With PET-MAD-S 1.6 (machine-learned potential), we obtain for Cd3PbSe4 in #160 a formation enthalpy of -0.67 eV atom⁻¹.

With PBE, we obtain for Fe4Pt3Pd in Cmmm (+0.5% biaxial strain in the (010) plane) a magnetic moment of 1.65 μB/atom.

With HSE06@PBE, we obtain for AlGa2SbAs2 in #119 a calculated minimum direct energy gap of 1.026 eV.

Calculations on TiMo4 in R-3m (at 2 GPa) with r2SCAN yield an electronic density of states near the Fermi level (within about 0.2 eV) of 0.797 states/eV per atom.

With PBEsol, we obtain for SnTiPb2O6 in #123 (remark: doubtful: it includes the strain energy of another functional's geometry) a formation enthalpy of -1.87 eV atom⁻¹.

With rSCAN, we obtain for B2 ZrRu in Pm-3m an electronic density of states near the Fermi level (within about 0.2 eV) of 0.277 states/eV per atom and an average Fermi velocity of 7.141 10⁵ m/s.

With MACE-MPA-0 (machine-learned potential), we obtain for NbTaV2O8 in #12 a volume of 11.6 A^3/atom.

Calculations on a sheet of Zr3SnS8 with r2SCAN yield an average two-dimensional elastic modulus E2D of 68.62 N/m.

With optB88-vdW, we obtain for Pb2Cs2Cl3Br3 in #115 (+1% isotropic strain within the (001) plane) an average electron effective mass of 0.23 m_e.

With SCAN, we obtain for Cu4CsAs3 in #123 (remark: doubtful: it includes the strain energy of another functional's geometry) a formation enthalpy of -0.16 eV atom⁻¹.

With HSE06@PBE, we obtain for Ga2B3P5 in #44 (uniaxial strain ∥ [001]: -2.4%) a calculated band gap Eg of 1.20 eV.

With PBE, we obtain for Ir3LaSi2 in #191 a volume of 17.0 A^3/atom.

Calculations on IrCo3Si8 in #65 (4 GPa) with r2SCAN yield a calculated band gap Eg of 0.00 eV.

Calculations on PbSi5Ge6 in P3m1 with PET-MAD-S 1.6 (machine-learned potential) yield an elastic constant C44 of 31.90 GPa, a Poisson's ratio (Hill) of 0.266, a polycrystalline longitudinal sound velocity of 5.066 km s⁻¹, a transverse wave speed cT in a polycrystalline solid of 2.861 km s⁻¹ and a θD from elastic constants of 333.5 K.

Calculations on CuPt-ordered Ga2AsSb with PET-MAD-S 1.6 (machine-learned potential) yield a formation enthalpy of -0.31 eV atom⁻¹.

With MACE-MPA-0 (machine-learned potential), we obtain for Si3GeSn2 in Imm2 (-1% biaxial strain in the (001) plane) a volume of 25.0 A^3/atom.

Calculations on ScZnRbN2 in #115 with GW (G0W0@PBE) yield a calculated band gap Eg of 1.47 eV.

As measured, Cd0.25Zn0.75S (alloy, P63mc) has a band gap of 3.2 eV (film, optical absorption). Calculations on CdZn3S4 in Pm (-2.4% biaxial strain in the (100) plane, other dimensions held) with PBE0 yield a calculated band gap Eg of 3.56 eV.

With r2SCAN+D3(BJ), we obtain for Hf3ZrSe8 in C2/m (+2% biaxial strain in the (100) plane) a directional harmonic mean hole mass ⟨1/mh*⟩⁻¹ of 0.562 m_e, an elastic strain energy of 8.622 meV atom⁻¹ and a mean in-plane normal stress in the tension-positive convention of 2.715 GPa.

Calculations on ZrSeS in #156 with vdW-DF2 yield a volume of 27.2 A^3/atom.

Calculations on GeSi2O6 in #5 (-1.2% isotropic strain within the (001) plane) with PBEsol yield an elastic strain energy of 0.968 meV atom⁻¹ and a mean in-plane normal stress in the tension-positive convention of -0.983 GPa.

With PET-OMat-S (machine-learned potential), we obtain for LuGa3 in Pm-3m (+3% uniaxial strain along [111]) (remark: without LO-TO splitting) an ω_max(Γ) of 171 cm⁻¹.

Calculations on YMg2 in P63/mmc with LDA yield an electronic density of states near the Fermi level (within about 0.4 eV) of 1.107 states/eV per atom.

With optB86b-vdW, we obtain for GaScYN3 in #107 (in the YScAlN3 lattice) an average electron effective mass of 0.26 m_e.